Calculated properties

LDA (VWN) predicts that hexagonal vanadium disulfide [P63/mmc] has a magnetic moment per atom of 0.00 μB/atom.
optB86b-vdW predicts that cubic CoCrFeGa [F-43m] (cell parameters taken from CrFeCoSi) (remark: doubtful) has a magnetic moment per atom of 0.49 μB/atom. Measurements on unstrained CoCrFeGa (cubic quaternary Heusler, LiMgPdSn type, F-43m) find a saturation moment per atom of 0.5175 μB (8 K, magnetisation isotherm).
DFT-LDA predicts that tetragonal Al4Ge3Mn4Si [I4mm] has a magnetic moment per atom of 0.63 μB/atom.
BLYP gives tetragonal Co8NiRh [P4/m] a magnetic moment per atom of 1.49 μB/atom.
r2SCAN meta-GGA predicts that tetragonal Br4FeRb2 [I4/mmm] (remark: not the ground state) has a magnetic moment per atom of 0.57 μB/atom.
r2SCAN meta-GGA gives fluorite-type chromium dioxide [Fm-3m] a magnetic moment per atom of 0.67 μB/atom. As measured, CrO2 (phase not stated) has a saturation moment per atom of 0.64 μB (10 K).
r2SCAN+SOC predicts that KRuF6 [P312] has a magnetic moment per atom of 0.37 μB/atom.
GGA-PBEsol predicts that TiIrAg2 [P4/mmm] has a magnetic moment per atom of 0.16 μB/atom.